Calculated properties

trigonal ordered Ga0.75Al0.25N [P3m1, trigonal], +0.8% [0001] uniaxial strain / LAK / volume 11.5 Å³/atom
zincblende gallium(III) nitride [F-43m, cubic] / TPSS (remark: doubtful: the cell isn't fully relaxed) / volume 11.6 Å³/atom; vs experiment: GaN (P63mc): volume 11.52 Å³/atom (diffraction)
rhombohedral ordered Sn0.4Si0.6C [R3m, rhombohedral] / PBEsol / volume 12.9 Å³/atom
orthorhombic InGaPAs [Pmn21, orthorhombic], biaxially strained by -1% in the (001) plane / PBE / volume 24.8 Å³/atom
monoclinic ordered Sn0.75Ge0.25O2 [C2/m, monoclinic] / PET-OMat-S (machine-learned potential) / volume 11.9 Å³/atom
tetragonal Ba2CaWS6 [I4/m, tetragonal], biaxially strained by +1% in the (100) plane / PBEsol / volume 24.6 Å³/atom
triclinic SnGe2Te3 [P1, triclinic] / optB88-vdW / volume 31.1 Å³/atom
rhombohedral LiScF4 (lithium scandium tetrafluoride) [R-3m, rhombohedral] / PET-OMat-S (machine-learned potential) / volume 11.5 Å³/atom
BVCSn [P3m1] / PET-OMat-S (machine-learned potential) / volume 13.2 Å³/atom
orthorhombic InCuS [Pma2, orthorhombic] / rVV10 / volume 24.6 Å³/atom
monoclinic Zr2Ti2Si3Ge [Pm, monoclinic], biaxially strained by +2.4% in the (100) plane / PET-OMat-S (machine-learned potential) / volume 17.3 Å³/atom
CaCu5-type LaCo5 / RPBE / volume 14.9 Å³/atom; vs experiment: volume 14.96 Å³/atom (diffraction)
tetragonal Cd7Sn [P4/mmm, tetragonal] / MACE-MPA-0 (machine-learned potential) / volume 23.6 Å³/atom
cubic Er4Ni7Ga6 [Im-3m, cubic] / PBE / volume 16.1 Å³/atom
monoclinic ordered NiGe0.5Si0.5 [Cm, monoclinic] / PET-OMat-S (machine-learned potential) / volume 12.9 Å³/atom
trigonal ordered MoS0.5Se1.5 [P3m1, trigonal] / SevenNet-0+D3(BJ) (machine-learned potential) / volume 19.4 Å³/atom